DFT results

At the HSEsol level, FrTlGeBr6 (F-43m) shows a volume of 32 Å³ per atom.
At the DFT-HSE06 level, tetragonal YbBrF (P4/nmm) shows a computed least direct gap of 3.12 eV.
According to DFT-HSE06, CaAl2SiO6 (C2) has a computed least direct gap of 6.57 eV.
At the r2SCAN+U level, monoclinic Ca2FeReO6 (P2_1/c) shows a volume of 12 Å³ per atom.
According to DFT-r2SCAN, defect stannite ZnIn2Se4 (I-42m) has a volume of 28 Å³ per atom. Experimentally, ZnIn2Se4 (I-4) has a volume of 26.60 Å³/atom (diffraction).
At the DFT-r2SCAN level, monoclinic LiAgF4 (C2/m) shows an energy of formation of -1.9 eV per atom.
At the r2SCAN+rVV10 level, AgBiCdO4 (P2/m) shows a net moment of 0.0 μB per atom.
At the r2SCAN+rVV10 level, trigonal NaSrAu2Sb2 (P3m1) (spin polarisation off) shows a volume of 25 Å³ per atom.
According to DFT-r2SCAN, trigonal K2FeBeH6 (P-3m1) (spin polarisation off) has a density of 2.21 g/cm³ and a cohesive energy of 2.74 eV/atom.
According to DFT-r2SCAN, orthorhombic Ba4CaCu2O6(CO3) (Amm2) has a computed band gap of 0.6 eV.
At the DFT-r2SCAN level, tetragonal YRhIn5 (P4/mmm) shows a net moment of 0.0 μB per atom.
At the r2SCAN+rVV10 level, rhombohedral BaTl4SnPo4 (R-3m) shows a bulk modulus of 25 GPa.